Simulation summary

According to r²SCAN, Bi2 Nb4 Ni1 (I4/mcm, #140) has a cell volume per atom of 20 A^3/atom.
At the r2SCAN+U level, CaTiO3 (calcium titanium oxide) (R-3, #148) shows a cell volume per atom of 12 A^3/atom. In experiments on CaTiO3 (Pnma), the volume is 11.18 Å³/atom (diffraction).
At the r²SCAN level, Dy1 Sc1 Te1 (P4/nmm, #129) shows a cell volume per atom of 25 A^3/atom.
At the r²SCAN level, Al4 Au1 Ge2 Sr1 (P4/mmm, #123) shows a cell volume per atom of 21 A^3/atom.
According to r²SCAN, Hf3 N2 Zn1 (P63/mmc, #194) has a cell volume per atom of 14 A^3/atom.
According to r²SCAN, Hf3InC2 (P63/mmc) has a cell volume per atom of 16 A^3/atom.
According to r²SCAN, In1 Mo1 Ti2 (P4/mmm, #123) has a cell volume per atom of 17 A^3/atom.
According to r2SCAN+rVV10, Ag3 S2 Se2 Ta1 (C2, #5) has a cell volume per atom of 24 A^3/atom.
According to HSE, Cs1 Mg1 Sc1 Se3 (Cmcm, #63) has a cell volume per atom of 30 A^3/atom.
According to HSE, NaNdW2O8 (sodium neodymium double tungstate) (I-4, #82) has a cell volume per atom of 14 A^3/atom.
At the r2SCAN+U level, Ag2 Cu1 Fe1 O4 (C2/m, #12) shows a cell volume per atom of 12 A^3/atom.
According to r2SCAN+rVV10, CdAlBiTe (R3m) has a cell volume per atom of 33 A^3/atom.
At the r²SCAN level, Ba1 Nd2 Ni1 O5 (Immm, #71) shows a cell volume per atom of 15 A^3/atom. In experiments on Ba1 Nd2 Ni1 O5 (Immm), the volume is 14.70 Å³/atom (diffraction).
According to r²SCAN, Ca1 Sr1 Zn2 (Pmc21, #26) has a cell volume per atom of 29 A^3/atom.
According to r2SCANh, Ag3 Ge4 La12 Mg1 S28 (P3, #143) has a cell volume per atom of 23 A^3/atom.
According to r²SCAN, Ta14AuS2 (R-3) has a cell volume per atom of 17 A^3/atom.
At the HSE level, Ga1 Hg1 Sb1 Te1 (R3m, #160) shows a cell volume per atom of 32 A^3/atom.
According to r2SCAN+rVV10, Bi2SeS2 (Pnma) has a cell volume per atom of 27 A^3/atom.
According to r2SCAN+rVV10, I3 In2 Li1 (Pnma, #62) has a cell volume per atom of 36 A^3/atom.
According to HSE, tetragonal ZrOS (P4/nmm) has a cell volume per atom of 14 A^3/atom. Experimentally, ZrOS (P213) has a volume of 15.40 Å³/atom (diffraction).
According to r²SCAN, alpha-magnesium dichloride (R-3m, #166) (spin-unpolarized) has a cell volume per atom of 23 A^3/atom. Experimentally, MgCl2 (R-3m) has a volume of 21.88 Å³/atom (diffraction).
According to r²SCAN, As1 Ge1 Mo1 (C2/m, #12) has a cell volume per atom of 17 A^3/atom.
At the r²SCAN level, Cs1 Mo2 O8 Y1 (P2/c, #13) shows a cell volume per atom of 16 A^3/atom.
According to r2SCAN0, Ba15 Ca1 Hf16 O48 (Cm, #8) has a cell volume per atom of 14 A^3/atom.
At the r2SCAN+U level, Mn1 O4 Tb1 (I41/amd, #141) shows a cell volume per atom of 13 A^3/atom.
At the r²SCAN level, Al2 Si1 Te1 (Pna21, #33) shows a cell volume per atom of 26 A^3/atom.
At the r²SCAN level, LaCuCdAs2 (P3m1) shows a cell volume per atom of 23 A^3/atom.
At the r2SCAN+rVV10 level, CuIn24Si11S36 (P1) shows a cell volume per atom of 25 A^3/atom.
According to r²SCAN, PrTiGe (P4/nmm) has a cell volume per atom of 23 A^3/atom. As measured, PrTiGe (P4/nmm) has a volume of 22.24 Å³/atom (diffraction).
According to r²SCAN, O6 Rb2 Te1 Ti1 (Fm-3m, #225) has a cell volume per atom of 12 A^3/atom.
According to r2SCAN+rVV10, As24 Cd15 Fe1 P8 Sn16 (P1, #1) has a cell volume per atom of 27 A^3/atom.
According to r2SCAN+rVV10, Ba5Nb3O12F (P63/m) has a cell volume per atom of 19 A^3/atom.